DFT results

HSE06 run on HfPd₅Al₄ [P4/mmm] finished: volume = 15 Å³ per atom
PBEsol run on Zr₄N₂O₅ [I4cm], +1% biaxial strain in the (110) plane (remark: without LO-TO splitting) finished: highest zone-center phonon frequency = 744 cm⁻¹
PBEsol run on NbIrSi [Pnma] finished: volume = 15 Å³ per atom [lab value: volume = 14.76 Å³/atom (diffraction)]
PBEsol run on ordered Sn₀.₂₅Si₀.₇₅O₂ [C2] (remark: doubtful) finished: hole mass (harmonic mean over directions) = 4.197 m_e, Poisson's ratio (Hill average) = -0.142
MACE-MPA-0 (machine-learned potential) run on CoCrS₂Br₂, atomically thin sheet, +2% uniaxial strain along a shortest lattice vector finished: energy relative to the unstrained cell = 2.720 meV/atom, uniaxial stress, positive in tension = 1.657 N/m
MACE-MPA-0 (machine-learned potential) run on LaMnTiSi₂ [I4̄m2] finished: volume = 19 Å³ per atom
LDA run on In5Ga3Te8 [P3m1] (remark: doubtful: it includes the strain energy of another functional's geometry) finished: formation energy = -0.3 eV per atom
LDA run on TiNb3B4 [Pmm2] (remark: doubtful: it includes the strain energy of another functional's geometry) finished: formation energy = -0.8 eV per atom